Formula & Symmetry & System & Theory & Remark & Result & expt. \\
\hline
InGaSSe2 & #9 & (010) plane strained biaxially by -1.5%, remaining dimensions unchanged & hybrid DFT (HSE06) & - & theoretical E_gap 2.12 eV & - \\
Mg2Bi2S4IBr & #8 & - & hybrid DFT (HSE06) & - & formation energy -0.96 eV per atom & - \\
Cs2AgRhCl6 & P-3m1 & +1% biaxial strain in the (10-10) plane & DFT (r2SCAN) & - & cell length c 6.613 Å; calculated density 3.814 g cm⁻³; mean distance to the closest neighbouring atom 2.657 Å; shortest center-to-vertex distance in the Cs coordination polyhedron 3.607 Å; longest Cs–neighbour distance in the first coordination sphere 3.647 Å; lattice strain Δd/d0 of the (10-10) planes -0.350 % & - \\
ScAlN2 & C2/m & - & DFT (r2SCAN) & - & theoretical E_gap 1.17 eV & - \\
Ba3SrAg4Se6 & #8 & biaxially strained by -1.5% in the (100) plane & DFT (r2SCAN) & without LO-TO splitting & ω_max(Γ) 177 cm-1 & - \\
Cs2CuCl & #63 & constrained to the Cs2AgCl lattice & hybrid DFT (HSE06) & - & theoretical E_gap 0.00 eV & - \\
rock-salt TiC & - & +1.5% axial strain along [001] at fixed cross-section & hybrid DFT (HSE06) & - & lowest optical-branch frequency at the BZ center (negative for an imaginary mode) 488.8 cm-1 & - \\
In2Al2PSb2As & #5 & - & PET-OMAD-S (machine-learned potential) & - & formation energy -0.20 eV per atom & - \\
LiRhPdZn & #216 & - & r²SCAN+rVV10 & - & near-Fermi-level density of states (DOS, window half-width ≈ 0.2 eV) 0.485 states/eV per atom; avg. Fermi velocity vF 5.849 10⁵ m/s & - \\
In3NAsSb & #156 & -1% uniaxial deformation along [1-100] & DFT-PBEsol & doubtful & dimensionless electron–phonon coupling λel-ph 0.435; 300 K electron mean free path 5.726 nm & - \\
ScPt2Ga & #123 & - & rev-vdW-DF2 & - & near-Fermi-level density of states (DOS, window half-width ≈ 0.2 eV) 0.377 states/eV per atom; avg. Fermi velocity vF 6.381 10⁵ m/s & - \\
rhombohedral perovskite KNbO3 & - & +3% uniaxial deformation along [11-20] & DFT-PBEsol & - & volume per atom 13.1 Å^3/atom & unstrained KNbO3 (P4mm): volume 12.98 Å³/atom (diffraction) \\
YN & #194 & - & SevenNet-0 (machine-learned potential) & - & volume per atom 17.4 Å^3/atom & YN (Fm-3m): volume 14.50 Å³/atom (diffraction) \\
Ni2P & Fm-3m & - & RPA@r²SCAN & - & formation energy -0.40 eV per atom & Ni2P (P-62m): formation enthalpy -44 kcal/mol (298 K) \\
Ti2S4Br3Cl & #1 & constrained to the Hf2S4Br3Cl lattice & DFT (LDA) & - & theoretical lowest direct band-gap energy E_dir 0.753 eV & - \\
Li2HgSiS2Se2 & #5 & - & DD-RSH-CAM+SOC & - & theoretical E_gap 2.93 eV & - \\
TiNb3CN3 & Pm-3m & - & DFT-PBEsol & - & formation energy -1.22 eV per atom & - \\
FrAuSe & Cmcm & - & MS1 & - & volume per atom 42.5 Å^3/atom & - \\
HfTaWMo & #6 & - & r²SCAN+rVV10 & - & volume per atom 17.4 Å^3/atom & - \\
SnZn4Se5 & Imm2 & +0.5% biaxial strain in the (001) plane & hybrid DFT (HSE06) & - & theoretical E_gap 1.42 eV & - \\
A15 Ti3Ir & - & biaxially strained by +3.6% in the (001) plane & DFT (LDA) & - & near-Fermi-level density of states (DOS, window half-width ≈ 0.2 eV) 1.144 states/eV per atom; energy difference ΔE with respect to the unstrained lattice 11.84 meV atom⁻¹; average in-plane stress (tensile positive) 4.406 GPa & - \\
Rb2TeF4Br2 & #139 & - & MS2 & - & formation energy -2.01 eV per atom & - \\
Lu2InSe & #166 & constrained to the Sc2InSe lattice & DFT (r2SCAN) & - & product of resistivity and electron mean free path in the ab plane 17.48 10⁻¹⁶ Ω m²; bulk resistivity × MFP, c direction 16.37 10⁻¹⁶ Ω m² & - \\
InGa4PSb4 & #82 & - & PET-MAD-S 1.6 (machine-learned potential) & - & volume per atom 27.9 Å^3/atom & - \\
BaMgAl3 & #119 & +2% uniaxial deformation along [100] & LAK & - & volume per atom 25.5 Å^3/atom & - \\
Sb2SnSe5 & #1 & (001) plane strained biaxially by -2.4%, remaining dimensions unchanged & rVV10 & - & lowest optical-branch frequency at the BZ center (negative for an imaginary mode) 34.68 cm-1 & - \\
L12 Fe3Ga & - & biaxially strained by +1% in the (001) plane & hybrid DFT (HSE06) & - & volume per atom 12.6 Å^3/atom & unstrained Fe3Ga (Pm-3m): volume 12.45 Å³/atom (diffraction) \\
Mn2Mo & #139 & - & DFT-PBEsol & - & lowest optical-branch frequency at the BZ center (negative for an imaginary mode) 174.5 cm-1 & - \\
CuAl2-type Ta2Ni & - & - & DFT (r2SCAN) & - & volume per atom 15.5 Å^3/atom & volume 15.69 Å³/atom (diffraction) \\
LaNi2As2 & I4/mmm & -0.75% biaxial strain in the (001) plane & PET-MAD-S 1.6 (machine-learned potential) & without LO-TO splitting & ω_max(Γ) 239 cm-1 & - \\
TaMoSi2P2 & #99 & - & vdW-DF-cx & doubtful: it includes the strain energy of another functional's geometry & formation energy -0.54 eV per atom & - \\
Li2Ga2SSe3 & #5 & - & DFT-PBEsol & - & average distance from the Li site to its 4 nearest neighbors 2.497 Å & - \\